| Formula | Symmetry | Theory | Remark | Result | measured |
|---|---|---|---|---|---|
| Cs2Ge2S5 | C2/c | HSE | - | calculated E_g (direct) 3.68 eV | - |
| Au2BaO16S4 | I422, no. 97 | r²SCAN+rVV10 | - | calculated E_g (direct) 2.25 eV | - |
| BrCl2InRb2 | Immm, no. 71 | HSE | - | calculated E_g (direct) 3.80 eV | - |
| NbO6RbW | P2_12_12_1, no. 19 | r²SCAN | - | calculated E_g (direct) 4.04 eV | - |
| MgIn2Se4 | Fd-3m | HSE | - | calculated E_g (direct) 1.83 eV | - |
| B2BaHfO6 | R-3, no. 148 | HSE | - | calculated E_g (direct) 6.60 eV | - |
| FeO2Tl | I-42d, no. 122 | r²SCAN | - | calculated E_g (direct) 2.30 eV | - |
| CdO2Rb2 | Pbcn, no. 60 | HSE | - | calculated E_g (direct) 2.71 eV | - |
| AsBiO4 | I4_1/amd, no. 141 | HSE | - | calculated E_g (direct) 4.92 eV; calculated band gap with SOC 4.02 eV | - |
| Cl4Hg2Sn | I4/m, no. 87 | r²SCAN+rVV10 | - | calculated E_g (direct) 0.52 eV | - |
| Ba2FN | R-3m, no. 166 | HSE | - | calculated E_g (direct) 1.86 eV | - |
| BiI2LiO | P4/nmm, no. 129 | HSE | - | calculated E_g (direct) 1.96 eV | - |
| AgInTe | Pnma, no. 62 | HSE | - | calculated E_g (direct) 1.08 eV | - |
| Li4SeTe3Zn2 | Fmm2, no. 42 | HSE | - | calculated E_g (direct) 2.08 eV; density ρ 4.35 g/cm³ | - |
| Zn4B6O13 | I-43m | HSE | - | calculated E_g (direct) 5.70 eV | band gap = 5.71 eV (UV cutoff edge in transmission) |
| CaLa3N3O | R3m, no. 160 | r²SCAN+rVV10 | - | calculated E_g (direct) 1.28 eV | - |
| double perovskite Ba2MoO6Zn | - | HSE | - | calculated E_g (direct) 3.79 eV; density ρ 6.65 g/cm³; formation energy with respect to competing phases 11 meV atom⁻¹ | - |
| AlCoCu2O4 | P-3m1, no. 164 | HSE | - | calculated E_g (direct) 3.31 eV | - |
| GeLi2O4Sr | I-42m, no. 121 | HSE | - | calculated E_g (direct) 6.14 eV; density ρ 4.21 g/cm³; formation energy with respect to competing phases 8 meV atom⁻¹ | - |
| Li3NaSe4Ti | P-43m, no. 215 | HSE | - | calculated E_g (direct) 3.40 eV | - |
| MnO3Pt | R3c, no. 161 | HSE | - | calculated E_g (direct) 1.57 eV | - |
| Cl4GaLi | I-4, no. 82 | HSE | - | calculated E_g (direct) 6.18 eV | - |
| alpha-ZrNI | Pmmn | HSE06+D3 | - | calculated E_g (direct) 2.18 eV; density ρ 5.56 g/cm³; formation energy with respect to competing phases 23 meV atom⁻¹ | density = 5.31 g/cm³ (FeOCl type, X-ray density, X-ray powder diffraction) |
| AsO3Sb | Cc, no. 9 | HSE | - | calculated E_g (direct) 4.83 eV | - |
| Ge2K2O5 | Cc, no. 9 | HSE | - | calculated E_g (direct) 4.66 eV | - |
| rutile (O2Ti) | - | HSE | - | calculated E_g (direct) 3.44 eV; density ρ 4.29 g/cm³; formation energy with respect to competing phases 31 meV atom⁻¹ | smallest direct gap = 3.2 eV (rutile), density = 4.17 g/cm³ (rutile) |
| AsMoO6Rb | Ima2, no. 46 | HSE | - | calculated E_g (direct) 3.55 eV | - |
| GeMgO4Pd | Imma, no. 74 | HSE | - | calculated E_g (direct) 2.82 eV | - |
| H4K2Pt | P4_2/mnm, no. 136 | r²SCAN+rVV10 | - | calculated E_g (direct) 3.59 eV | - |
| Ge3I5TeTl | P3m1, no. 156 | HSE | - | calculated E_g (direct) 1.28 eV | - |
| Br6CsRbSn2 | Amm2, no. 38 | HSE | - | calculated E_g (direct) 1.07 eV | - |
| monoclinic Nd2O7Ti2 | P2_1, no. 4 | HSE | 4f levels left out | calculated E_g (direct) 4.55 eV | - |